Sr3As2(100) (space group Immm), 6.8 Å thick | DFT-PBEsol | surface energy: 0.79 J/m2
BaPdTe(110) (space group I41md), 11.4 Å thick | DFT-PBEsol | electron affinity: 2.99 eV
Ni3Cu2Al5(100) (space group Cmmm), 8.1 Å thick | DFT-r2SCAN | mean distance to the nearest neighbour: 2.459 Å | distance between the film's outermost nuclei: 6.386 Å | shortest distance between two atoms: 2.395 Å
Ba2CuF6 (space group Cmce) | DFT-r2SCAN | lattice constant a: 15.79 Å | lattice constant b: 5.830 Å | lattice constant c: 5.925 Å; vs lab value: a = 15.792, b = 5.915, c = 5.814 Å (diffraction, on the paper's own axes)